First-principles data

[DFT-PBEsol] Bi2GdO4Cl (space group P4/mmm, no. 123), point defect Sn_{Bi}, under -3% of biaxial strain in the (001) plane, 12.5% Sn: unit-cell edge length a = 3.751 angstrom, lattice parameter c = 9.033 angstrom, avg. dopant–NN distance (4 neighbors) = 2.096 angstrom, relative change in mean atomic volume = -0.567 %
[DFT (r2SCAN)] LuAg4 (space group C2/m): unit-cell edge length a = 9.468 angstrom, b lattice parameter = 4.151 angstrom, lattice parameter c = 6.695 angstrom
[DFT (r2SCAN)] chalcopyrite magnesium germanium diarsenide, point defect Si_{Ge}, 1 in 8: unit-cell edge length a = 5.955 angstrom, lattice parameter c = 11.04 angstrom, avg. dopant–NN distance (4 neighbors) = 2.364 angstrom, relative change in mean atomic volume = -0.660 %
[DFT (r2SCAN)] InAu2Pd (space group I-4m2, no. 119): unit-cell edge length a = 4.142 angstrom, lattice parameter c = 8.145 angstrom
[DFT (r2SCAN)] Sn4InAg15 (space group P4/mmm, no. 123): unit-cell edge length a = 4.188 angstrom, lattice parameter c = 21.42 angstrom
[rVV10] AsP (space group P2_1/m, no. 11), point defect Si_{As}, 1 in 16: unit-cell edge length a = 4.389 angstrom, b lattice parameter = 3.494 angstrom, lattice parameter c = 6.086 angstrom, avg. dopant–NN distance (3 neighbors) = 2.422 angstrom, relative change in mean atomic volume = -1.242 %
[DFT (r2SCAN)] NiAs-type cobalt monoantimonide (space group P6_3/mmc, no. 194), point defect Bi_{Sb}, 1 in 16: unit-cell edge length a = 3.856 angstrom, lattice parameter c = 5.169 angstrom, avg. dopant–NN distance (6 neighbors) = 2.630 angstrom, relative change in mean atomic volume = 0.710 %
[DFT (r2SCAN)] A15 wolfram, point defect La_{W} (12-fold site), 12.5% La: unit-cell edge length a = 5.192 angstrom, avg. dopant–NN distance (12 neighbors) = 2.927 angstrom, relative change in mean atomic volume = 8.462 %
[DFT-PBEsol] Ba2CoWO6 (space group Fm-3m), N substituting for O, 8.33% N: unit-cell edge length a = 7.995 angstrom, avg. dopant–NN distance (2 neighbors) = 1.868 angstrom, relative change in mean atomic volume = -0.990 %
[DFT-PBEsol] Ni2SmSi2 (space group I4/mmm, no. 139): unit-cell edge length a = 3.966 angstrom, lattice parameter c = 9.601 angstrom [experiment: a = 3.997, c = 9.577 Å (diffraction)]
[DFT (r2SCAN)] Al3In4As7 (space group Imm2, no. 44), point defect Te_{As} (next to 3 Al and 1 In), 1 in 14: unit-cell edge length a = 4.227 angstrom, b lattice parameter = 29.82 angstrom, lattice parameter c = 5.925 angstrom, avg. dopant–NN distance (4 neighbors) = 2.785 angstrom, relative change in mean atomic volume = 2.847 %
[DFT (r2SCAN)] AuRh3Y2 (space group R-3m, no. 166): unit-cell edge length a = 5.390 angstrom, lattice parameter c = 13.06 angstrom
[DFT (r2SCAN)] GaIr4Y4 (space group C2/m, no. 12): unit-cell edge length a = 10.40 angstrom, b lattice parameter = 4.085 angstrom, lattice parameter c = 9.492 angstrom
[DFT-PBEsol] Ga8NiLa2 (space group Cmmm, no. 65): unit-cell edge length a = 6.109 angstrom, b lattice parameter = 6.119 angstrom, lattice parameter c = 11.35 angstrom
[DFT (r2SCAN)] Ta2Pd9Zn (space group P4/mmm), W substituting for Ta, 1 in 8: unit-cell edge length a = 3.913 angstrom, lattice parameter c = 11.73 angstrom, avg. dopant–NN distance (12 neighbors) = 2.753 angstrom, relative change in mean atomic volume = -0.163 %
[r²SCAN+D3(BJ)] TaSe2 (space group Cm): unit-cell edge length a = 5.972 angstrom, b lattice parameter = 3.447 angstrom, lattice parameter c = 6.733 angstrom
[DFT (r2SCAN)] WPt2 (space group Immm): unit-cell edge length a = 2.773 angstrom, b lattice parameter = 3.953 angstrom, lattice parameter c = 8.301 angstrom
[DFT-PBEsol] CuPd7 (space group Fm-3m, no. 225), point defect Zn_{Cu}, 1 in 4: unit-cell edge length a = 7.697 angstrom, avg. dopant–NN distance (12 neighbors) = 2.727 angstrom, relative change in mean atomic volume = 0.270 %
[DFT (r2SCAN)] BaAuSn3 (space group I4mm): unit-cell edge length a = 5.057 angstrom, lattice parameter c = 11.20 angstrom [experiment: a = 4.997, c = 11.111 Å (293 K, diffraction)]
[hybrid DFT (HSE06)] distrontium stannate (space group Cmce, no. 64), point defect Fe_{Sn}, 1 in 4: unit-cell edge length a = 5.686 angstrom, b lattice parameter = 12.38 angstrom, lattice parameter c = 5.742 angstrom, avg. dopant–NN distance (6 neighbors) = 1.944 angstrom, relative change in mean atomic volume = -2.497 %
[DFT-PBEsol] InNaK2P2 (space group C2/c, no. 15), point defect Se_{P}, 1 in 8: unit-cell edge length a = 9.359 angstrom, b lattice parameter = 14.94 angstrom, lattice parameter c = 6.651 angstrom, avg. dopant–NN distance (4 neighbors) = 2.927 angstrom, relative change in mean atomic volume = 2.132 %
[DFT (r2SCAN)] Pb3MgS4 (space group R-3m, no. 166): unit-cell edge length a = 4.069 angstrom, lattice parameter c = 40.72 angstrom
[DFT (r2SCAN)] RuLaGe (space group P4/nmm, no. 129): unit-cell edge length a = 4.339 angstrom, lattice parameter c = 7.076 angstrom, density = 7.795 g/cm³, average nearest-neighbour interatomic distance = 2.703 angstrom, minimum interatomic distance = 2.518 angstrom
[r²SCAN+rVV10] TiWZr2Te8 (space group P-1, no. 2), point defect Ta_{Zr}, 1 in 6: unit-cell edge length a = 6.545 angstrom, b lattice parameter = 7.583 angstrom, lattice parameter c = 7.764 angstrom, avg. dopant–NN distance (6 neighbors) = 2.823 angstrom, relative change in mean atomic volume = -0.429 %
[DFT-PBEsol] CuNi4Co (space group P4/mmm, no. 123): unit-cell edge length a = 2.452 angstrom, lattice parameter c = 10.49 angstrom, density = 9.407 g/cm³, average nearest-neighbour interatomic distance = 2.447 angstrom, minimum interatomic distance = 2.445 angstrom
[r²SCAN+rVV10] Sn2Sb2STe4 (space group P-3m1, no. 164): unit-cell edge length a = 4.286 angstrom, lattice parameter c = 17.32 angstrom
[DFT-PBEsol] Tl2SeCl2Br4 (space group I4/m, no. 87): unit-cell edge length a = 7.214 angstrom, lattice parameter c = 9.827 angstrom, density = 5.703 g/cm³, average nearest-neighbour interatomic distance = 2.709 angstrom, minimum interatomic distance = 2.393 angstrom
[DFT (r2SCAN)] Bi4Se3O4 (space group Amm2, no. 38), point defect Sn_{Bi} (site 1 of 3), 12.5% Sn: unit-cell edge length a = 8.374 angstrom, b lattice parameter = 3.819 angstrom, lattice parameter c = 14.04 angstrom, avg. dopant–NN distance (4 neighbors) = 2.296 angstrom, relative change in mean atomic volume = 2.943 %
[DFT-PBEsol] rock-salt chromium(III) nitride (remark: not the ground state): unit-cell edge length a = 4.051 angstrom [experiment: a = 4.14 Å (fcc metal lattice, 298 K)]
[DFT (r2SCAN)] ordered Mg0.5Zn0.5S (space group Pmc2_1, no. 26): unit-cell edge length a = 3.904 angstrom, b lattice parameter = 6.785 angstrom, lattice parameter c = 6.362 angstrom
[DFT-PBEsol] super-Cmcm indium monoantimonide: unit-cell edge length a = 6.032 angstrom, b lattice parameter = 6.145 angstrom, lattice parameter c = 17.64 angstrom
[DFT-PBEsol] Fe2UP2 (space group P4/nmm, no. 129): unit-cell edge length a = 3.862 angstrom, lattice parameter c = 8.814 angstrom